[DFT (PBEsol)] In4GaAl2P7 (R3m), at 0.5 GPa: harmonic average of the effective mass of holes over crystal directions = 0.227 m₀
[DFT-LDA] ordered HgTe0.75Se0.25 (P-43m, no. 215): lowest optical phonon frequency at Γ (imaginary shown as negative) = 18.12 cm⁻¹
[DFT (PBEsol)] NbTaTiC3 (P3m1, no. 156): lattice constant a = 3.114 Å, cell length c = 7.598 Å, mass density = 9.313 g/cc, average nearest-neighbour interatomic distance = 2.189 Å
[PET-OMat-S (machine-learned potential)] ordered Ga0.75Al0.25P (R3m, no. 160), +4.5% shear strain between [1-100] and [11-20]: energy relative to the unstrained structure = 6.819 meV per atom, τ_shear = 2.337 GPa
[r2SCAN meta-GGA] ordered Sn0.25Ge0.75Te (C2/m, no. 12): minimum first-shell coordination distance d_min of Ge = 2.938 Å, maximum distance from Ge to its first-shell neighbors = 3.075 Å
[SevenNet-0 (machine-learned potential)] B2 ZnMn (Pm-3m, no. 221) (remark: not the ground state): bulk modulus = 73 GPa
[PBE+D3(BJ)] wurtzite GaN (P63mc): lowest optical phonon frequency at Γ (imaginary shown as negative) = 136.7 cm⁻¹, average electronic part of the relative permittivity = 5.853, n_avg (long-wavelength limit, mean over directions) = 2.419; vs lab value: electronic permittivity = 5.2, refractive index = 2.35 (wurtzite, at 1000 nm)
[PET-MAD-S 1.6 (machine-learned potential)] ordered Zr0.5Ti0.5N (P4/mmm, no. 123), -1.5% uniaxial strain along [001]: lowest optical phonon frequency at Γ (imaginary shown as negative) = 199.5 cm⁻¹
[r2SCAN meta-GGA] HfSrSe6, 2D sheet (remark: doubtful): workfunction = 5.77 eV
[rev-vdW-DF2] PbSiC2 (Pmm2, no. 25), at 2 GPa: lattice constant a = 2.674 Å, lattice parameter b = 3.119 Å, cell length c = 7.306 Å, mass density = 7.068 g/cc, average nearest-neighbour interatomic distance = 1.896 Å, minimum first-shell coordination distance d_min of C = 1.502 Å
[DFT (PBEsol)] NbScO4 (P21, no. 4): bulk modulus = 198 GPa
[DFT (PBE)] AlInO3 (R3c): harmonic average of the effective mass of holes over crystal directions = 2.684 m₀
[AM05] TiNiCuGa (P4mm): DOS near E_F (about ±0.2 eV) = 0.558 states/eV per atom, mean Fermi velocity ⟨v_F⟩ = 3.352 10⁵ m/s
[PET-OMat-S (machine-learned potential)] CuPt2Co5 (P3m1, no. 156): lowest optical phonon frequency at Γ (imaginary shown as negative) = 43.19 cm⁻¹
[DFT (PBEsol)] GaCr3B4 (Pmmm, no. 47), +2.4% biaxial strain in the (001) plane: mean atomic volume = 8.9 Å³ per atom
[DFT (PBEsol)] ordered PbS0.75Se0.25 (R-3m, no. 166), -4.5% biaxial strain in the (0001) plane: (0001) out-of-plane strain = 4.914 %
[HSE06 hybrid DFT] FeSbO4 (F222, no. 22), +2.4% biaxial strain in the (100) plane: largest atomic spin magnetic moment = 4.013 μB
[DFT (PBEsol)] ordered Mg0.25Cd0.25Zn0.5O (P1, no. 1): mean atomic volume = 13.5 Å³ per atom
[DFT (PBE)] Ti2CN (P4/mmm, no. 123), at 8 GPa: theoretical energy gap = 0.00 eV
[DFT (PBE)] ZnHg2S3 (C2, no. 5): harmonic average of the effective mass of holes over crystal directions = 0.817 m₀
[DFT (PBEsol)] MoNbN2 (Pmm2, no. 25), -3.6% biaxial strain in the (001) plane, other dimensions held: theoretical energy gap = 0.00 eV
[vdW-DF-C09] SnSe (Cmcm, no. 63), -1.5% uniaxial strain along [100]: mean atomic volume = 26.4 Å³ per atom; vs lab value: unstrained SnSe (Fm-3m): volume = 27.27 Å³/atom (diffraction)
[DFT-LDA] FeS (I-4m2) (remark: doubtful: the cells may be in different spin or electronic states, so their differences needn't come from the stated change): mean atomic volume = 14.2 Å³ per atom; vs lab value: FeS (P-62c): volume = 15.09 Å³/atom (diffraction)
[PBE+D3(BJ)] ZrMo3Se3Te5 (Pm), +0.75% biaxial strain in the (001) plane: maximum distance from Mo to its first-shell neighbors = 2.975 Å, (001) out-of-plane strain = -0.964 %